Calculated properties

With r²SCAN, we obtain for ordered Hf₀.₂₅Zr₀.₂₅Ti₁.₅Mn (space group I4/mmm) (remark: doubtful: the average over energy may be far from the value at the Fermi level itself, and can even change the other way) an average DOS within approximately ±0.4 eV of the Fermi level of 1.108 states/eV per atom.
Calculations on TaVAu4Ni2 (space group C222) (on the lattice of TaVPt4Ni2) with PBEsol yield an average DOS within approximately ±0.2 eV of the Fermi level of 0.879 states/eV per atom, a spin polarization near the Fermi level of 31.48 % and a largest local spin magnetic moment μ_spin of 1.705 μB.
Calculations on TaCoSi (space group F4̄3m) with SevenNet-l3i5 (machine-learned potential) (remark: without LO-TO splitting) yield a highest-frequency Γ mode without LO–TO splitting of 312 cm^-1.
Calculations on Fe3CoAl4 (space group P4/mmm) with LDA yield an average DOS within approximately ±0.2 eV of the Fermi level of 0.900 states/eV per atom, a spin polarization near the Fermi level of -62.47 % and a largest local spin magnetic moment μ_spin of 0.681 μB.
Calculations on Bi₂S₃ (space group P2₁/m) (same cell size and shape as Bi₂Se₃) with r²SCAN+D4 (remark: doubtful) yield a directionally averaged hole effective mass (harmonic mean) of 1.311 m_0.
Calculations on NiPd₅Si₃ (space group I4̄m2) with PET-OMat-S (machine-learned potential) yield a ΔEf of -0.6 eV/atom.
With MACE-MPA-0+D3(BJ) (machine-learned potential), we obtain for Zn₂Sn₂GeO₈ (space group C2/m) a ΔEf of -1.7 eV/atom.
With r²SCAN, we obtain for CNb₂ (space group P3̄m1) (same cell size and shape as CV₂) an average DOS within approximately ±0.2 eV of the Fermi level of 0.494 states/eV per atom and a mean Fermi velocity ⟨vF⟩ of 5.147 10⁵ m/s.
Calculations on NiZrGeAs (space group P4/nmm) ([110]–[001] shear strain: +0.75%) with PBEsol yield a magnetic moment of 0.0 μ_B/atom.
With LDA, we obtain for ZrSeS₄ (space group P2/m) a theoretical minimum direct band gap of 1.015 eV.
With HSEsol, we obtain for Ni₅PbGe (space group P4/mmm) an average DOS within approximately ±0.2 eV of the Fermi level of 0.142 states/eV per atom, a Voigt–Reuss–Hill shear modulus of 73.46 GPa, a VRH-averaged elastic modulus E of 194.3 GPa, a C11 of 261.0 GPa, a C12 of 146.1 GPa and a C13 of 141.7 GPa.
With HSEsol, we obtain for CIF₃ (space group Cmc2₁) ((010) in-plane biaxial strain of +1.5%) a theoretical band-gap energy of 4.7 eV.
Calculations on ordered TiIn₀.₈Ga₀.₂ (space group P4/mmm) (+3% uniaxial deformation along [110]) with PET-OMat-S (machine-learned potential) yield an average volume per atom of 19 A^3/atom.
Calculations on WV₃O₈ (space group P2/m) ([010]–[001] shear strain: +2.4%) with SCAN yield a magnetic moment of 0.3 μ_B/atom.
Calculations on LaInHgS₃ (space group Cmcm) with PET-OMat-S (machine-learned potential) yield an average volume per atom of 30 A^3/atom.
With PBEsol, we obtain for A15 Mo₃Al (space group Pm3̄n) an average volume per atom of 15 A^3/atom.
Calculations on C₆H₁₄N₄O₄Te₂ (space group P1̄) (2 GPa) with HSE06+D3(BJ) yield a theoretical minimum direct band gap of 2.464 eV.
Calculations on IrCu₃Al₃ (space group R3m) with SOGGA yield an average volume per atom of 13 A^3/atom.
Calculations on Cs₂CaMnF₆ (space group P4/mmm) with PBE+U yield a magnetic moment of 0.0 μ_B/atom.
Calculations on As2S2Se (space group R3m) (-1% biaxial strain in the (0001) plane) with DD-RSH-CAM yield a theoretical band-gap energy of 1.1 eV. Experimentally, unstrained As2S2Se (amorphous) has an optical gap of 2.1 eV.
Calculations on C6H12Se2 (space group P-1) (at 2 GPa) with r²SCAN+D3(BJ)-ATM yield an average volume per atom of 9 A^3/atom.
Calculations on Cu₂CdHfSe₄ (space group I4̄2m) (-0.5% uniaxial deformation along [001]) with HSE06 yield an average volume per atom of 25 A^3/atom.
With HSE06, we obtain for ordered Cd₀.₂₅Hg₀.₅Zn₀.₂₅S (space group Fmm2) a theoretical band-gap energy of 1.4 eV.
With evGW@r²SCAN, we obtain for Ca₂HfGeO₆ (space group I4/m) a theoretical minimum direct band gap of 7.664 eV and a median energy of optical transitions of 12.67 eV.
Calculations on In2Al5P3As4 (space group R3m) (at 4 GPa) with SCAN yield an electron effective mass of 0.33 m_0.
With TASK, we obtain for SrMgO₄ (space group C2) ((100) in-plane biaxial strain of +1%) a median energy of optical transitions of 11.76 eV.
With r²SCAN, we obtain for SbTe (space group Fm3̄m) (same cell size and shape as AsTe) a mean NN distance of 2.951 Å and an avg. NN distance at the Sb site (6 neighbors) of 2.951 Å.
Calculations on W₂VTe₄Se₂ (space group P3m1) with PBEsol+SOC yield a magnetic moment of 0.1 μ_B/atom.
With HSE06+D3, we obtain for chalcostibite CuSbS₂ an a of 6.031 Å, a unit cell dimension b of 3.767 Å, a lattice parameter c of 14.38 Å, a ρ of 5.071 g cm⁻³ and a mean NN distance of 2.338 Å. Experiment gives CuSbS2 (Pnma) a = 6.021, b = 3.802, c = 14.501 Å (orthorhombic chalcostibite, powder XRD, on the paper's own axes) and a density of 4.95 g/cm³ (chalcostibite).
Calculations on Ruddlesden–Popper Li₂SrNb₂O₇ (space group I4/mmm) (+1% equibiaxial strain in (001), other strain components zero) with r²SCAN yield a strain-induced change in total energy of 2.821 meV/atom and a mean in-plane normal stress in the tension-positive convention of 4.223 GPa.
Calculations on WVSSe2Te (space group P3m1) (on the lattice of WMoSSe2Te) with PBEsol+DMFT yield a theoretical band-gap energy of 0.0 eV.
Calculations on Ag₅BiO₅ (space group C2/m) (+1.6% equibiaxial strain in (001), other strain components zero) with r²SCAN yield a mean NN distance of 2.210 Å, a minimum first-shell distance around O of 2.124 Å and a first-shell O bond distance (max.) of 2.426 Å.